rock-salt CaSe (space group Fm-3m) / SevenNet-0 (machine-learned potential) / formation energy: -2.03 eV/atom; vs observed: formation enthalpy -368.2 kJ/mol (B1, 298.15 K)
In3Al2P3As2 (space group R3m) / GGA-PBEsol / formation energy: -0.30 eV/atom
Hf3CN2 (space group P2/m, #10) / r²SCAN / formation energy: -1.78 eV/atom
CsCl-type RuSc / GGA-PBEsol / formation energy: -0.49 eV/atom; vs observed: formation enthalpy -89 kJ/mol (powder, direct synthesis calorimetry)
ZrHfSiGeO8 (space group I-4m2, #119) / GGA-PBEsol (remark: doubtful: it includes the strain energy of another functional's geometry) / formation energy: -2.96 eV/atom
211 MAX phase vanadium aluminium carbide / GGA-PBEsol / formation energy: -0.58 eV/atom; vs observed: formation enthalpy -188.3 kJ/mol (298 K, from measured equilibrium temperature)
tantalum molybdenum selenide TaMoSe4 (space group Cm, #8) / rVV10 / formation energy: -0.66 eV/atom
iron cobalt boride FeCoB2 (space group Pmc2_1, #26) / GGA-PBEsol / formation energy: -0.43 eV/atom
SnSeS (space group Imma, #74) / GGA-PBE (remark: doubtful: it includes the strain energy of another functional's geometry) / formation energy: -0.35 eV/atom
Sb2SeTe2 (space group R3m, #160) / optB88-vdW / formation energy: -0.18 eV/atom
HfSiO4 (space group Cmmm) / GGA-PBEsol / formation energy: -3.06 eV/atom; vs observed: HfSiO4 (hafnon (zircon structure), I41/amd): formation enthalpy -2050.6 kJ/mol (298 K, drop solution calorimetry)
InGa3Se4 (space group P21/m) / r2SCAN+D3(BJ) / formation energy: -0.66 eV/atom